{"compound": "BaPbSe2", "space_group": "P6_3/mmc, no. 194", "method": "LDA", "remark": "without LO-TO splitting", "highest phonon wavenumber at q = 0 (without LO–TO splitting) [cm-1]": 175}
{"compound": "chalcopyrite copper aluminium disulphide", "system": "uniaxial strain ∥ [001]: +3%", "measured": "unstrained CuAlS2 (I-42d): highest zone-centre phonon = 446 cm⁻¹ (single crystal, 300 K, Raman scattering)", "method": "GGA-PBEsol", "remark": "without LO-TO splitting", "highest phonon wavenumber at q = 0 (without LO–TO splitting) [cm-1]": 437}
{"compound": "BaMg3La2", "space_group": "P4/mmm, no. 123", "system": "-4.5% axial strain along [110] at fixed cross-section", "method": "GGA-PBEsol", "remark": "without LO-TO splitting", "highest phonon wavenumber at q = 0 (without LO–TO splitting) [cm-1]": 228}
{"compound": "ClBr", "space_group": "P2_1/c, no. 14", "method": "PET-OMAD-S+D3(BJ) (machine-learned potential)", "remark": "without LO-TO splitting", "highest phonon wavenumber at q = 0 (without LO–TO splitting) [cm-1]": 356}
{"compound": "FrLaO2", "space_group": "P63/mmc", "method": "r²SCAN", "remark": "without LO-TO splitting", "highest phonon wavenumber at q = 0 (without LO–TO splitting) [cm-1]": 425}
{"compound": "In4GaPAs4", "space_group": "Imm2", "system": "-0.8% uniaxial strain along [010]", "method": "BEEF-vdW", "remark": "without LO-TO splitting", "highest phonon wavenumber at q = 0 (without LO–TO splitting) [cm-1]": 299}
{"compound": "Rb2PtSe2", "space_group": "Immm", "system": "+2.4% biaxial strain in the (100) plane", "method": "PET-OMat-S (machine-learned potential)", "remark": "without LO-TO splitting", "highest phonon wavenumber at q = 0 (without LO–TO splitting) [cm-1]": 202}
{"compound": "CsLi2SeCl", "space_group": "I4mm, no. 107", "method": "PET-OMAD-S (machine-learned potential)", "remark": "without LO-TO splitting", "highest phonon wavenumber at q = 0 (without LO–TO splitting) [cm-1]": 408}
{"compound": "zinc telluride", "space_group": "P6_3mc, no. 186", "system": "under an applied pressure of 1 GPa", "measured": "ZnTe (F-43m) at ambient pressure: highest zone-centre phonon = 176.8 cm⁻¹ (inelastic neutron scattering at room temperature)", "method": "CHGNet 0.3.0+D3(BJ) (machine-learned potential)", "remark": "without LO-TO splitting", "highest phonon wavenumber at q = 0 (without LO–TO splitting) [cm-1]": 178}
{"compound": "HfInS", "space_group": "P4/nmm", "method": "PET-OMAD-S (machine-learned potential)", "remark": "without LO-TO splitting", "highest phonon wavenumber at q = 0 (without LO–TO splitting) [cm-1]": 284}
{"compound": "SrS2", "space_group": "C2/c", "measured": "SrS2 (C2/c): highest zone-centre phonon = 474 cm⁻¹ (nanostructure, Raman)", "method": "r²SCAN", "remark": "without LO-TO splitting", "highest phonon wavenumber at q = 0 (without LO–TO splitting) [cm-1]": 468}
{"compound": "AgGeP2", "space_group": "I-42d, no. 122", "method": "GGA-PBEsol", "remark": "without LO-TO splitting", "highest phonon wavenumber at q = 0 (without LO–TO splitting) [cm-1]": 354}
{"compound": "ordered Ge0.75Si0.25C", "space_group": "Pm, no. 6", "method": "GGA-PBEsol", "remark": "without LO-TO splitting", "highest phonon wavenumber at q = 0 (without LO–TO splitting) [cm-1]": 1082}
{"compound": "Ru2Cu3", "space_group": "I4/mmm", "method": "r²SCAN", "remark": "without LO-TO splitting", "highest phonon wavenumber at q = 0 (without LO–TO splitting) [cm-1]": 244}
{"compound": "KAsF4", "space_group": "C2, no. 5", "system": "(001)-plane biaxial strain: +1.5%", "method": "r²SCAN", "remark": "without LO-TO splitting", "highest phonon wavenumber at q = 0 (without LO–TO splitting) [cm-1]": 619}
{"compound": "hexagonal close-packed aluminium", "system": "under +1.2% shear between [1-100] and [0001]", "method": "HSE", "remark": "without LO-TO splitting", "highest phonon wavenumber at q = 0 (without LO–TO splitting) [cm-1]": 308}
{"compound": "NbSi", "space_group": "Cmcm, no. 63", "method": "GGA-PBEsol", "remark": "without LO-TO splitting", "highest phonon wavenumber at q = 0 (without LO–TO splitting) [cm-1]": 461}
{"compound": "LuInSe2", "space_group": "R3m, no. 160", "system": "(0001)-plane biaxial strain: -1%", "method": "GGA-PBEsol", "remark": "without LO-TO splitting", "highest phonon wavenumber at q = 0 (without LO–TO splitting) [cm-1]": 168}
{"compound": "beryllium peroxide", "space_group": "Pa-3, no. 205", "method": "HSE", "remark": "without LO-TO splitting", "highest phonon wavenumber at q = 0 (without LO–TO splitting) [cm-1]": 1050}
{"compound": "Sc2CuAl", "space_group": "Amm2, no. 38", "method": "HSE", "remark": "without LO-TO splitting", "highest phonon wavenumber at q = 0 (without LO–TO splitting) [cm-1]": 323}
{"compound": "YGaCO", "space_group": "R-3m, no. 166", "method": "GGA-PBEsol", "remark": "without LO-TO splitting", "highest phonon wavenumber at q = 0 (without LO–TO splitting) [cm-1]": 650}
{"compound": "CsLiCdO2", "space_group": "P3m1, no. 156", "method": "MACE-MPA-0 (machine-learned potential)", "remark": "without LO-TO splitting", "highest phonon wavenumber at q = 0 (without LO–TO splitting) [cm-1]": 459}
{"compound": "Zr4Nb3", "space_group": "I4/mmm, no. 139", "system": "with the lattice vectors of Ta4Nb3", "method": "GGA-PBEsol", "remark": "without LO-TO splitting", "highest phonon wavenumber at q = 0 (without LO–TO splitting) [cm-1]": 212}
{"compound": "Ga4AlP2As3", "space_group": "R3m, no. 160", "system": "(0001)-plane biaxial strain: -1.5%", "method": "GGA-PBEsol", "remark": "without LO-TO splitting", "highest phonon wavenumber at q = 0 (without LO–TO splitting) [cm-1]": 429}
{"compound": "PtNiSi", "space_group": "P3m1, no. 156", "method": "HSE", "remark": "without LO-TO splitting", "highest phonon wavenumber at q = 0 (without LO–TO splitting) [cm-1]": 379}
{"compound": "YScCu2O2Se2", "space_group": "P4mm, no. 99", "method": "GGA-PBEsol", "remark": "without LO-TO splitting", "highest phonon wavenumber at q = 0 (without LO–TO splitting) [cm-1]": 537}
{"compound": "HfTi2Fe3Al6", "space_group": "Imm2, no. 44", "method": "GGA-PBEsol", "remark": "without LO-TO splitting", "highest phonon wavenumber at q = 0 (without LO–TO splitting) [cm-1]": 421}
{"compound": "GaAl3N2As2", "space_group": "Cm", "method": "MACE-MPA-0 (machine-learned potential)", "remark": "doubtful: it relaxed to a cell whose proportions differ from the given one's by over 8%; without LO-TO splitting", "highest phonon wavenumber at q = 0 (without LO–TO splitting) [cm-1]": 512}
{"compound": "Sr2YBiO6", "space_group": "C2/m, no. 12", "method": "r²SCAN", "remark": "without LO-TO splitting", "highest phonon wavenumber at q = 0 (without LO–TO splitting) [cm-1]": 684}
{"compound": "ScZn2SbSO5", "space_group": "P1, no. 1", "method": "GGA-PBEsol", "remark": "without LO-TO splitting", "highest phonon wavenumber at q = 0 (without LO–TO splitting) [cm-1]": 645}
{"compound": "Nb3RuMo4", "space_group": "P4/mmm, no. 123", "method": "GGA-PBEsol", "remark": "without LO-TO splitting", "highest phonon wavenumber at q = 0 (without LO–TO splitting) [cm-1]": 254}
{"compound": "Rb2YSbTe4", "space_group": "P2/m, no. 10", "method": "PET-OMat-S (machine-learned potential)", "remark": "without LO-TO splitting", "highest phonon wavenumber at q = 0 (without LO–TO splitting) [cm-1]": 163}